Computed values

tetragonal Ge4SSe3 (P4/mmm) was studied in r²SCAN, where its volume equals 22 Å³ per atom.
trigonal Sn2CuAu (P3m1) was studied in PBEsol, where its volume equals 20 Å³ per atom.
hexagonal SnGe (P63/mmc) was studied in PBEsol (remark: doubtful: it relaxed to a cell whose proportions differ from the given one's by over 8%), where its volume equals 25 Å³ per atom.
Within PBEsol, orthorhombic Hg7S6Se (Imm2) is found to have a volume of 26 Å³ per atom.
Within PBE, orthorhombic Ge2N2O (Cmc21) is found to have a volume of 14 Å³ per atom. When Ge2N2O (Cmc21) is measured, the volume is 13.68 Å³/atom (diffraction).
orthorhombic Cd2Sn2MgS5 (Imm2) (+0.8% (010) biaxial strain) was studied in LDA, where its volume equals 21 Å³ per atom.
rhombohedral CuNiRu2 (R-3m) was studied in PET-OMat-S (machine-learned potential), where its volume equals 13 Å³ per atom.
monoclinic NiPd3Co2Fe2 (P2/m) (+0.8% (001) biaxial strain) was studied in PW91, where its volume equals 13 Å³ per atom.
Within r²SCAN, monoclinic ZrHf2GeO8 (P2/m) (-1% (001) biaxial strain) is found to have a volume of 12 Å³ per atom.
Within EAM (force field), monoclinic CuNi (C2/m) (+1.2% uniaxial deformation along [010]) is found to have a volume of 11 Å³ per atom.
Within LDA, hexagonal MoWS4 (P-6m2) (+3% (0001) biaxial strain) is found to have a volume of 18 Å³ per atom.
Within optB88-vdW, monoclinic NbTaCN (Cm) (-1.2% uniaxial deformation along [100]) is found to have a volume of 11 Å³ per atom.
Within SevenNet-0 (machine-learned potential), In2GaAlO6 (R3) is found to have a volume of 11 Å³ per atom.
wurtzite LiF (P63mc) (+1% biaxial strain in the (11-20) plane) was studied in WC, where its volume equals 11 Å³ per atom. In experiments on unstrained LiF (Fm-3m), the volume is 8.17 Å³/atom (diffraction).
Within PBEsol, trigonal Sn2Ge5Si (P3m1) (+1.5% uniaxial deformation along [0001]) is found to have a volume of 26 Å³ per atom.
fcc copper was studied in PET-OMat-S (machine-learned potential), where its volume equals 12 Å³ per atom. Experimentally, it has a volume of 11.79 Å³/atom (293 K, diffraction).